Simulation summary

Task: estimate the SevenNet-0 (machine-learned potential) result for Ti<sub>6</sub>C<sub>5</sub>S (C2/m, no. 12) (remark: without LO-TO splitting).
Answer: top optical phonon 658 cm⁻¹

Q: What does GGA-PBEsol give for Co2GdGe2 (I4/mmm, tetragonal) (at the lattice parameters of NpCo2Ge2) (remark: without LO-TO splitting)?
A: The top optical phonon is 314 cm⁻¹.

Q: What does rVV10 give for NiFe<sub>3</sub>Mn<sub>4</sub> (I4/mmm, no. 139) (remark: without LO-TO splitting)?
A: The top optical phonon is 290 cm⁻¹.

Q: What does r²SCAN give for Al<sub>4</sub>Ba (I4/mmm, no. 139) (biaxially strained by -1.5% in the (001) plane) (remark: without LO-TO splitting)?
A: The top optical phonon is 330 cm⁻¹.

Task: estimate the GGA-PBEsol result for CuAu-ordered GaInP<sub>2</sub> (P-4m2, no. 115) (+2.4% biaxial strain parallel to (001), zero out-of-plane strain) (remark: without LO-TO splitting).
Answer: top optical phonon 316 cm⁻¹
When unstrained GaInP2 (alloy, F-43m) is measured, the highest zone-centre phonon is 372 cm⁻¹ (infrared transmission).

Q: What does rVV10 give for C<sub>8</sub>H<sub>7</sub>BrO<sub>2</sub>Ru (P-1, no. 2) (under 2 GPa pressure) (remark: without LO-TO splitting)?
A: The top optical phonon is 3212 cm⁻¹.

Task: estimate the PET-OMat-S (machine-learned potential) result for NiAuS<sub>2</sub> (P2/c, no. 13) (remark: without LO-TO splitting).
Answer: top optical phonon 365 cm⁻¹

Q: What does SevenNet-0 (machine-learned potential) give for Pt<sub>3</sub>ReY<sub>2</sub>Si<sub>4</sub> (P-4m2, no. 115) (remark: without LO-TO splitting)?
A: The top optical phonon is 373 cm⁻¹.

Task: estimate the PET-OMAD-S (machine-learned potential) result for MgZr4In5 (P4/mmm) (remark: without LO-TO splitting).
Answer: top optical phonon 227 cm⁻¹

Task: estimate the GGA-PBEsol result for La4MgIn3 (R-3m) (remark: without LO-TO splitting).
Answer: top optical phonon 186 cm⁻¹

Q: What does GGA-PBEsol give for VRuLaSi<sub>2</sub> (I-4m2, no. 119) (remark: without LO-TO splitting)?
A: The top optical phonon is 386 cm⁻¹.

Q: What does HSE give for RhZrLiGe (F-43m, no. 216) (remark: without LO-TO splitting)?
A: The top optical phonon is 409 cm⁻¹.

Task: estimate the GGA-PBEsol result for GaCa<sub>2</sub>Se<sub>4</sub> (P2<sub>1</sub>/c, no. 14) (lattice fixed to that of Ba<sub>2</sub>GaSe<sub>4</sub>) (remark: without LO-TO splitting).
Answer: top optical phonon 277 cm⁻¹

Q: What does GGA-PBEsol give for Co<sub>8</sub>Ir (I4/mmm, no. 139) (remark: without LO-TO splitting)?
A: The top optical phonon is 285 cm⁻¹.

Q: What does PET-OMat-S (machine-learned potential) give for MnFe<sub>7</sub> (Pmmm, no. 47) (remark: without LO-TO splitting)?
A: The top optical phonon is 315 cm⁻¹.

Task: estimate the r²SCAN result for Pb<sub>3</sub>SSe<sub>2</sub> (P-3m1, no. 164) (remark: without LO-TO splitting).
Answer: top optical phonon 202 cm⁻¹